formula	space group	case	experiment	functional	remark	volume per atom [Å³/atom]
Sc2InAlN4	P3m1	4 GPa	-	DFT (r2SCAN)	doubtful: the cell's symmetry or starting geometry may have kept it from a lower structure	13.4
Lu2GaAl2N5	I-4m2	-	-	PET-OMAD-S+D3(BJ) (machine-learned potential)	-	12.5
HfZr2TiO8	Cmm2	-	-	DFT (r2SCAN)	-	12.1
AuIn	Pm-3m	-	-	MACE-MPA-0 (machine-learned potential)	-	21.2
scheelite-type hafnium orthosilicate	-	under biaxial strain of -2.4% in the (110) plane	unstrained HfSiO4 (I41/amd): volume = 10.73 Å³/atom (diffraction)	MACE-MPA-0 (machine-learned potential)	-	9.6
Ti3Au2Pb	P4/mmm	-	-	hybrid DFT (HSE06)	-	19.0
Na4TlI5	Immm	-	-	hybrid DFT (HSE06)	-	36.6
ZnPbSn2P3Sb	P1	under biaxial strain of -0.5% in the (100) plane	-	GAM	-	29.1
InAl2PSb2	P3m1	-	-	DFT (r2SCAN)	-	28.1
Nb3C2	P-3m1	-	-	vdW-DF3-opt2	-	12.9
B2AsSb	R3m	under biaxial strain of +1.6% in the (0001) plane	-	PET-MAD-S 1.6 (machine-learned potential)	-	16.3
Au3Cu	Pm-3m	-2% biaxial strain in the (110) plane	unstrained Au3Cu (Pm-3m): volume = 15.76 Å³/atom (diffraction)	DFT (r2SCAN)	-	16.0
Cd6Te5Se	Cm	-	-	DFT (r2SCAN)	-	34.1
zinc blende ZnS	F-43m	uniaxial strain ε = +3% along [110]	unstrained ZnS (F-43m): volume = 20.51 Å³/atom (diffraction)	Stillinger-Weber (force field)	-	19.9
chalcopyrite silver aluminum diselenide	-	-	volume = 23.83 Å³/atom (diffraction)	PET-OMAD-S (machine-learned potential)	-	24.1
ordered ZnTe0.875S0.125	P3m1	-	-	DFT (r2SCAN)	-	27.3